Calculated properties

Mn₄GeSb (space group P4mm, #99) was studied in r2SCAN, where its magnetic moment per atom equals 0.00 μB/atom.

Within PBEsol, with faces that a learned potential relaxed and DFT didn't, SnCs₂Te₄ (space group Pnma, #62) is found to have an energy of formation of a 5 nm nanocrystal based on surface slabs optimised with an ML potential instead of DFT of -0.530 eV per atom.

ZrGaGe2 (space group Cmcm) was studied in r2SCAN, where its magnetic moment per atom equals 0.00 μB/atom.

Within HSE06, Cu3AsS4 (space group P-43m) (no spin) is found to have a formation energy per atom of -0.12 eV per atom. In experiments on Cu3AsS4 (Pmn21), the formation enthalpy is -172.2 kJ/mol, or -0.2231 eV/atom (powder, 298 K, EMF).

Within r2SCAN, the Cᵢ defect in Zn₄Pd₃₀As (space group Amm2, #38) is found to have an interstitial carbon binding energy of 0.05 eV, a change in cell volume induced by one extra carbon atom of 6.7 Å³ and a change in total magnetization of the cell upon insertion of one C atom of -3.28 Bohr magnetons.

Within r²SCAN+U+rVV10, GdAlTi15Ge15O48 (space group R3) is found to have a calculated density of 4.28 g cm⁻³ and an energy above the convex hull of competing phases of 133 meV/atom.

Within PBEsol, orthorhombic YFeO3 (space group Pnma) is found to have an atomic volume of 11.0 Å3/atom. Experimentally, YFeO3 (Pnma) has a volume of 11.19 Å³/atom (diffraction).

Within r2SCAN, CuPS (space group Pna2₁, #33) is found to have a formation energy per atom of -0.26 eV per atom.

Within PBEsol, Rh₆Ca₂B (space group Fm-3m, #225) is found to have an atomic volume of 14.7 Å3/atom.

Within r2SCAN, HfCaO₃ (space group R-3, #148) is found to have an elastic shear modulus of 65 GPa and a Young's modulus of 170 GPa.

The (101) surface of TiThN₂ (space group Pnma, #62) was studied in r2SCAN, where its surface energy per unit area equals 1.89 J m-2.

TlPO₂F₂ (space group Cmcm, #63) was studied in r²SCAN+rVV10, where its incompressibility equals 23 GPa.